Computed values

[r2SCAN] full-Heusler Co₂FeSi: density ρ = 7.63 g cm⁻³, energy relative to the most stable decomposition products = -43 meV per atom, E_coh = 5.11 eV atom⁻¹, density of states at the Fermi level = 0.17 per eV per atom
[r2SCAN] hexagonal TaC (space group P6₃/mmc): heat of formation = -0.68 eV atom⁻¹ [measured: TaC (Fm-3m): formation enthalpy = -143.09 kJ/mol, or -0.74153 eV/atom (298 K)]
[r2SCAN0] orthorhombic Cs₂GeO₃ (space group Cmcm) (remark: without LO-TO splitting): highest-frequency Γ mode without LO–TO splitting = 886 cm⁻¹
[HSE06] orthorhombic Cs₂LiTaO₄ (space group Cmc2₁): heat of formation = -2.37 eV atom⁻¹
[DD-r2SCANH] monoclinic BeAlF₅ (space group C2/c): excess of the smallest direct bandgap over the fundamental bandgap at the DD-r2SCANH level = 0.05 eV
[HSE06] orthorhombic Sr₂PbZr₃O₉ (space group Pnma): calculated smallest direct gap = 4.81 eV
[r2SCAN] monoclinic GaAlO₃ (space group C2/m), temperature: 300: c-axis lattice thermal conductivity at 300 K from the Boltzmann transport equation with r2SCAN = 22.62 W m⁻¹ K⁻¹
[r2SCAN] rhombohedral Nb₂CS₂ (space group R3̄m): atomic volume = 16.5 Å^3/atom [measured: volume = 15.76 Å³/atom (diffraction)]
[HSE06, with r2SCAN's spin-orbit correction] monoclinic HfO₂, wavelength: 208, thickness: 1200, diameter: 40, bias: 3, gap: HSE06, bands: semilocal: calculated bandgap of the photodiode absorber = 5.68 eV
[PBEsol] Sc2Mg12N3 (space group P-3m1): density ρ = 2.24 g cm⁻³, energy relative to the most stable decomposition products = 25 meV per atom, density of states at the Fermi level = 0.28 per eV per atom
[r2SCAN] tetragonal Ag₂CdGeO₄ (space group I4̄), (301) facet: surface energy σ = 0.66 J/m^2
[HSE06] Be2Ga6Sn3B2O20 (space group P-1): heat of formation = -2.03 eV atom⁻¹